First-principles data

We ran HSE06 on GaCuRh$_{2}$ in Fm$\bar{3}$m (on the lattice of Rh2CuSn) and found that its density of states within about 0.2 eV of the Fermi level is 0.555 states/eV per atom and its mean Fermi velocity is 6.313 10⁵ m/s.
We ran r²SCAN on GaAl$_{2}$Zn$_{6}$V$_{3}$ in C2/m (at 2 GPa) (remark: without LO-TO splitting) and found that its top optical phonon is 364 cm-1.
We ran r²SCAN on 211 MAX phase AlTa$_{2}$C and found that its phonon-limited resistivity at 300 K is 13.6 μΩ cm. Measurements on it find a resistivity of 23 μΩ cm (273 K).
When RaPbTeO6 in P312 is calculated with r2SCAN+rVV10, the volume is 17.1 Å³/atom.
We ran r²SCAN on SnInAlSrO$_{6}$ in R3 (+2% biaxial strain in the (11-20) plane) and found that its energy relative to the unstrained cell is 7.258 meV/atom and its mean in-plane stress, positive in tension is 3.896 GPa.
We ran LDA on KRb2Sc3Te6 in Cm and found that its volume is 31.4 Å³/atom.
We ran r2SCAN+D3(BJ) on ordered InAs$_{0.25}$P$_{0.75}$ in Pm$\bar{3}$m (+1% uniaxial strain along [110]) and found that its density of states within about 0.2 eV of the Fermi level is 0.566 states/eV per atom.
We ran r²SCAN on Ni$_{2}$YbSi$_{2}$ in I4/mmm and found that its density is 7.850 g/cm³ and its mean distance to the nearest neighbour is 2.430 Å.
When TlCaCsF$_{4}$ in I4mm is calculated with r²SCAN, the hole mass (harmonic mean over directions) is 1.716 m_e.
When barium orthogermanate in Ama2 is calculated with vdW-DF-cx, the volume is 17.7 Å³/atom.
When rubidium bromide in P6$_{3}$/mmc is calculated with HSE12s, the computed band gap is 5.17 eV. Measurements on RbBr (Fm-3m) find a band gap of 7.2 eV.
When PdPt7Ge2 in Cm is calculated with r²SCAN, the lattice constant a is 7.928 Å, the lattice constant b is 7.798 Å, the lattice constant c is 5.564 Å, the density is 16.72 g/cm³, the mean distance to the nearest neighbour is 2.501 Å and the β of the conventional cell is 111.0 °.